Calculated properties

Calculations on HfZr3O8 [I-42m, tetragonal] with PBEsol yield a volume of 11 Å³/atom.
Calculations on delafossite CuRhO2 [R-3m, rhombohedral] ([1-100] axis strained uniaxially by +1.6%) with PBEsol yield a volume of 12 Å³/atom. Experiment gives unstrained CuRhO2 (R-3m) a volume of 11.71 Å³/atom (diffraction).
With MACE-MPA-0 (machine-learned potential), we obtain for lead zirconate titanate 50/50 (Pb2ZrTiO6) [Pmm2, orthorhombic] (remark: doubtful: it relaxed to a cell whose proportions differ from the given one's by over 8%) a volume of 15 Å³/atom.
With PBEsol, we obtain for Sr2FeCuO6 [Fm-3m, cubic] a volume of 11 Å³/atom.
With LDA, we obtain for rocksalt rubidium iodide [Fm-3m, cubic] a volume of 45 Å³/atom. As measured, it has a volume of 49.47 Å³/atom (diffraction).
Calculations on MgSb2 [P21/m] with PET-OMat-S (machine-learned potential) yield a volume of 27 Å³/atom.
With r²SCAN, we obtain for HfTi7Si8 [Cm] a volume of 15 Å³/atom.
Calculations on zinc-blende GaAs [F-43m] (-0.8% biaxial strain in the (001) plane) with Tersoff (force field) yield a volume of 22 Å³/atom. In experiments on unstrained GaAs (F-43m), the volume is 22.59 Å³/atom (diffraction).
Calculations on K6NI3 [Fm-3m] with PET-MAD-S 1.6 (machine-learned potential) yield a volume of 43 Å³/atom.
With PBEsol, we obtain for Ta3WMo3 [R3m, rhombohedral] (-0.75% equibiaxial strain in (0001)) a volume of 16 Å³/atom.
Calculations on In5GaN4As2 [P31m, trigonal] with r²SCAN yield a volume of 18 Å³/atom.
Calculations on Pt2S2SeTe [Pm, monoclinic] with PBE+D3(BJ) yield a volume of 19 Å³/atom.
With LDA, we obtain for Si2CGe [P-6m2, hexagonal] a volume of 18 Å³/atom.
With LDA, we obtain for CaGeO3 perovskite [Pnma] a volume of 10 Å³/atom. When CaGeO3 (Pnma) is measured, the volume is 10.32 Å³/atom (diffraction).
With MACE-MPA-0+D3(BJ) (machine-learned potential), we obtain for CsPbFBr2 [P4/mmm, tetragonal] ([110] axis strained uniaxially by -2.25%) a volume of 35 Å³/atom.
Calculations on RuCoSi4 [R-3m, rhombohedral] (at a pressure of 20 GPa) with r²SCAN yield a volume of 13 Å³/atom.
With r²SCAN, we obtain for Sn3GeSi2N8 [Pm, monoclinic] (at a pressure of 2 GPa) a volume of 13 Å³/atom.
Calculations on rutile-type iridium(IV) oxide (-1% equibiaxial strain in (110)) with r²SCAN yield a volume of 11 Å³/atom. In the lab, unstrained IrO2 (P42/mnm) shows a volume of 10.68 Å³/atom (diffraction).
Calculations on Cd2STe [P3m1] (P3m1 order with 12% unlike pairs) with PBE+D3(BJ) yield a volume of 29 Å³/atom.
Calculations on ScGaAl2O6 [R3] with PBE yield a volume of 10 Å³/atom.
Calculations on Al2B2N3As [R3m, rhombohedral] with PBE+D4 yield a volume of 10 Å³/atom.
Calculations on Y2Ga2AlInN6 [P1] (P1 order with 50% unlike pairs) with PET-MAD-S 1.6+D3(BJ) (machine-learned potential) yield a volume of 14 Å³/atom.
With LAK, we obtain for α-quartz GeO2 [P3221] (+1% biaxial strain in the (0001) plane) a volume of 14 Å³/atom. When unstrained GeO2 (P3121) is measured, the volume is 13.54 Å³/atom (298 K, diffraction).
With PBE, we obtain for PtPdSi [F-43m, cubic] a volume of 16 Å³/atom.
With GFN1-xTB (tight binding), we obtain for TaW3S8 [Pmm2] (at 8 GPa) a volume of 15 Å³/atom.
Calculations on Fe2Co3Ni3 [P4mm, tetragonal] with EAM (force field) yield a volume of 11 Å³/atom.
With PBEsol, we obtain for HfNb5N6 [R32, rhombohedral] a volume of 11 Å³/atom.
Calculations on InGaPAs [C2, monoclinic] (I212121-ordered) with LDA yield a volume of 23 Å³/atom.
Calculations on Ga3Al3N5As [Cm, monoclinic] with PET-OMat-S (machine-learned potential) yield a volume of 13 Å³/atom.
Calculations on Ta5VN3 [Cm, monoclinic] with MACE-MPA-0 (machine-learned potential) yield a volume of 13 Å³/atom.
Calculations on K2RbBiCl6 [Fm-3m] with LDA yield a volume of 35 Å³/atom.
Calculations on CsOs2O6 [Fd-3m, cubic] (at a pressure of 6 GPa) with r²SCAN+D3(BJ)+SOC yield a volume of 14 Å³/atom.